Computed values

With HISS, we obtain for HfVZnGa in F222 a calculated band gap of 0.00 eV.
With evGW0@PBEsol, we obtain for dinitrogen monoxide in Pnma, orthorhombic (at 1 GPa) a calculated band gap of 10.88 eV.
With HSE06 hybrid DFT, we obtain for ZnInAlSeTe₃ in P1, triclinic a calculated band gap of 2.10 eV.
With HSEsol, we obtain for HfZrPb in P4/nmm (on the lattice of HfZrSn) a calculated band gap of 0.00 eV.
With DFT (PBEsol), we obtain for η-trimanganese dinitride (uniaxially strained by -0.8% along [001]) a calculated band gap of 0.00 eV.
With HISS+SOC, we obtain for MgCd₂HgTe₄ in P3m1, trigonal a calculated band gap of 1.16 eV.
Calculations on ZrMoN in P4/nmm, tetragonal (uniaxially strained by -1% along [110]) with TM yield a calculated band gap of 0.00 eV.
With LDA (VWN), we obtain for Mo₂GaC MAX phase (under biaxial strain of -1% in the (0001) plane) a calculated band gap of 0.00 eV. Experiment gives unstrained Mo2GaC (P63/mmc) a band gap of 0 eV (a metal, no gap).